DFT results

With PBEsol, we obtain for V4Au3 (space group P6/mmm) a second-order elastic constant C33 of 298.9 GPa, a second-order elastic constant C44 of 83.65 GPa, a highest Gamma-point phonon wavenumber of the calculated cell of 287.3 cm⁻¹, a VRH Poisson's ratio of 0.340, a polycrystalline longitudinal elastic wave velocity v_l of 4.727 km/s and an aggregate shear-wave velocity V_S of 2.327 km/s.
With HISS, we obtain for Au2BaCdZn (space group F222, #22) a theoretical band-gap energy of 0.00 eV.
Calculations on beta-Zn2P2O7 (space group C2/m) with r2SCAN (remark: doubtful: two programs disagree under PBEsol; without LO-TO splitting) yield a highest-frequency Γ mode without LO–TO splitting of 1122 cm⁻¹.
With GAM, we obtain for VNb2CN2 (space group I4/mmm) (on the lattice of TiNb2CN2) a N(E) within ~0.2 eV of E_F of 0.542 states/eV per atom.
With HSE06+D3(BJ), we obtain for HfS6Sn2 (space group R-3, #148) (1 GPa) (remark: without LO-TO splitting) a highest-frequency Γ mode without LO–TO splitting of 348 cm⁻¹.
With r2SCAN, we obtain for Be3Cd2S2Te3 (space group R3m, #160) an average electron effective mass of 0.24 mₑ.
With LDA, we obtain for HgTeSeS (space group C2/m) an average electron effective mass of 0.25 mₑ.
Calculations on IrPdZnGa (space group F-43m) with MACE-MPA-0 (machine-learned potential) yield a softest optical mode frequency at q = 0 (negative if unstable) of 126.6 cm⁻¹.
Calculations on CSi (space group Imm2, #44) (8 GPa) with PBEsol (remark: without LO-TO splitting) yield a highest-frequency Γ mode without LO–TO splitting of 971 cm⁻¹. Experimentally, CSi (3-layer polytype, F-43m) at ambient pressure has a highest zone-centre phonon of 795 cm⁻¹ (Raman).
Calculations on BeO2 (space group Pa-3) with ωB97X yield an average volume per atom of 6.7 Å3/atom.
With BEEF-vdW, we obtain for CaPd2Pb (space group Immm) a N(E) within ~0.4 eV of E_F of 0.472 states/eV per atom.
Calculations on As2Ga3InP2 (space group P-4m2, #115) with HSE06 yield a theoretical band-gap energy of 1.52 eV.
With HSE06, we obtain for HfO6TaV (space group P42nm, #102) a theoretical band-gap energy of 2.90 eV.
Calculations on Li4Rb4SeTe3 (space group I4mm, #107) with HSE06 yield a theoretical band-gap energy of 3.05 eV.
Calculations on LaCuZnGa2 (space group I-4m2) with HSE06 yield a N(E) within ~0.2 eV of E_F of 0.316 states/eV per atom.
Calculations on Ag4PdSr (space group P-6m2, #187) with r2SCAN+SOC yield an average volume per atom of 20.8 Å3/atom.
With r2SCAN, we obtain for Pb3Se5Zn2 (space group C2/m, #12) a hole eff. mass (directional harmonic avg.) of 0.255 mₑ.
Calculations on Be3HgS2Se2 (space group Pmm2, #25) ((001)-plane biaxial strain: -1.6%) with HISS yield a theoretical band-gap energy of 2.64 eV.
Calculations on BiCa3In6Sb2 (space group C2/m, #12) with r2SCAN yield a volumetric mass density of 6.382 g/cc, a mean nearest-neighbor separation of 3.226 Å, an a-axis lattice constant of 12.13 Å, a lattice parameter b of 6.551 Å, a cell length c of 8.311 Å and a β angle of the conventional unit cell of 96.35 degrees.
Calculations on Au2CdSe4Sn (space group I-42m, #121) with vdW-DF-cx yield a theoretical band-gap energy of 0.00 eV.
With SevenNet-0 (machine-learned potential), we obtain for W3Ge4 (space group I4/mmm) an average volume per atom of 15.7 Å3/atom.
With LDA, we obtain for BeGe2MgP4 (space group I-4, #82) ((001)-plane biaxial strain: -2.4%) an average volume per atom of 18.7 Å3/atom.
Calculations on Ag3As2Na3 (space group R-3m, #166) with HSE06 yield a highest Gamma-point phonon wavenumber of the calculated cell of 253.2 cm⁻¹.
With PBEsol, we obtain for LiNbO6Sc2 (space group R3, #146) a Hill-averaged shear modulus G_H of 62.29 GPa, an E_Hill of 157.5 GPa, a second-order elastic constant C11 of 236.6 GPa, a second-order elastic constant C12 of 104.9 GPa and a second-order elastic constant C13 of 49.59 GPa.
With HSE12, we obtain for Cu2InSn4 (space group R-3m, #166) ((11-20)-plane biaxial strain: +1%) a theoretical band-gap energy of 0.00 eV.
Calculations on Cr2NbW (space group Fm-3m, #225) with PBEsol+DMFT yield a highest long-lived on-site d-electron moment in the paramagnetic (PM) phase of 0.164 Bohr magnetons, a largest instantaneous d-electron local moment of 1.882 Bohr magnetons and a quasiparticle mass renormalization of 1.188.
Calculations on PSn (space group I4mm, #107) with SCAN yield an average volume per atom of 22.5 Å3/atom.
With rev-vdW-DF2, we obtain for AlCuNiZr (space group F-43m, #216) ((001)-plane biaxial strain: +0.75%) an average volume per atom of 14.6 Å3/atom.
Calculations on AcAgOSe (space group P4/nmm, #129) ((110)-plane biaxial strain: +1.5%) with r2SCAN+D3(BJ) (remark: without LO-TO splitting) yield a highest-frequency Γ mode without LO–TO splitting of 426 cm⁻¹.
Calculations on Ga3MnRu4 (space group R-3m, #166) with SCAN+rVV10 (remark: not the ground state) yield a net magnetization of 0.27 μB per atom.
With PBEsol, we obtain for FeNi2S4 (space group C2/m, #12) (remark: doubtful: it relaxed to a cell whose proportions differ from the given one's by over 8%) a softest optical mode frequency at q = 0 (negative if unstable) of 78.55 cm⁻¹.
Calculations on B5N4P (space group I-4, #82) with r2SCAN yield a formation energy from the elements of -0.81 eV atom⁻¹.